DFT results

Formula	Symmetry	System	Theory	Remark	Result	measured
Mo2S3Se	Cm	-	PBE+D3(BJ)	-	energy of formation -0.94 eV/atom	-
hexagonal close-packed K	-	-	DFT (PBE)	-	density of states within about 0.2 eV of the Fermi level 0.745 states/eV per atom; mean Fermi velocity 7.911 10⁵ m/s; energy relative to the bcc structure 1.18 meV/atom	-
Co3InSnS2	R-3m	+1.5% shear strain between [11-20] and [0001]	DFT (PBE)	-	energy relative to the unstrained cell 0.624 meV/atom; shear stress 0.847 GPa	-
Pb4SnSe5	I4/mmm	+1.6% biaxial strain in the (001) plane	DFT-LDA	-	energy relative to the unstrained cell 6.517 meV/atom; mean in-plane stress, positive in tension 2.255 GPa	-
Cu3Au-type SnPt3	-	-	DFT (PBE)	without LO-TO splitting	top optical phonon 165 cm-1	-
thortveitite-type Cd2As2O7	C2/m	-	DFT (PBEsol)	-	volume 13.7 Å³/atom	volume = 13.55 Å³/atom (293 K, diffraction)
Zr4Sn2CN	P-3m1	-	WC	-	volume 17.4 Å³/atom	-
cubic perovskite CaTiO3	-	at 6 GPa	DFT (PBEsol)	-	mean electron mass 0.51 m_e	-
BaSrMn2O6	P-6m2	-	PET-OMat-S (machine-learned potential)	not the ground state	elastic constant C11 143.5 GPa; elastic constant C12 58.88 GPa; elastic constant C13 25.48 GPa; elastic constant C33 250.5 GPa; elastic constant C44 -11.62 GPa	-
La2ZnTiO6	R-3	-3% biaxial strain in the (0001) plane	DFT (PBEsol)	-	lattice constant a 5.437 Å; lattice constant c 13.71 Å; density 6.914 g/cm³; mean distance to the nearest neighbour 2.019 Å; shortest distance from Zn to its first shell of neighbours 2.031 Å; longest distance from Zn to its first shell of neighbours 2.031 Å	-
Al2AsPO8	P222	-	HSE06@PBE	-	calculated band gap 5.37 eV	-
BaCaTi2O6	P4/mmm	+3% biaxial strain in the (001) plane	DFT (PBE)	-	calculated band gap 1.73 eV	-
InGaP2	P-4m2	-	GFN1-xTB (tight binding)	-	elastic constant C44 40.60 GPa; Poisson's ratio (Hill average) 0.312; Vickers hardness (empirical estimate) 4.673 GPa; longitudinal speed of sound in a polycrystal 5.169 km/s; transverse speed of sound in a polycrystal 2.700 km/s; elastic Debye temperature 311.3 K	-
CuMgSe2	R3m	-2% uniaxial strain along [0001]	RPBE	-	calculated band gap 0.00 eV	-
SiGe	P63/mmc	-	GFN1-xTB (tight binding)	-	lowest optical phonon at the zone centre (negative if imaginary) 63.79 cm⁻¹	-
WSeTe	Pm	+2% biaxial strain in the (001) plane	PBE+D3(BJ)	-	density of states within about 0.4 eV of the Fermi level 0.320 states/eV per atom; energy relative to the unstrained cell 9.694 meV/atom; mean in-plane stress, positive in tension 3.161 GPa	-